Compound; Symmetry; Case; measured; Theory; Result
CdHg5Te6; Pm; -; -; Stillinger-Weber (force field); lowest optical phonon frequency at Γ (imaginary shown as negative) 32.81 1/cm
WC-type NbN; P-6m2; -; -; LDA; "density of states within about 0.2 eV of the Fermi energy 0.124 states/eV per atom; energy relative to wurtzite -462.8 meV/atom"
hexagonal MoZrN2; P-6m2; -; -; PBE; V/N 11.2 A^3/atom
orthorhombic WVO5; Pmm2; -; -; r2SCAN; "density of states within about 0.4 eV of the Fermi energy 0.189 states/eV per atom; spin polarization ratio near the Fermi energy 32.02 %; largest single-site spin moment (m_max) 0.640 μB"
monoclinic SnGe2Si3N8; Pm; -1% axial strain in the [010] direction; -; PBE; "maximum first-shell Sn–neighbour separation r_max 2.026 Å; mean transverse strain ε_trans 0.163 %"
trigonal TiSeTe; P-3m1; (0001)-plane biaxial strain: -1%; -; PBE+D3(BJ); out-of-plane strain ε⊥ for the (0001) orientation 1.117 %
wurtzite InP; P63mc; -0.8% uniaxial strain along [1-100]; InP (P63mc): band gap = 1.42 eV (nanostructure, 300 K, photoluminescence); GW (G₀W₀@PBEsol); calculated minimum direct band gap 1.187 eV
rhombohedral PtNi; R-3m; with the lattice vectors of NiFe; -; PBE; "avg. NN distance rNN 2.517 Å; ⟨d⟩ from the Pt site to its 12 NNs 2.521 Å"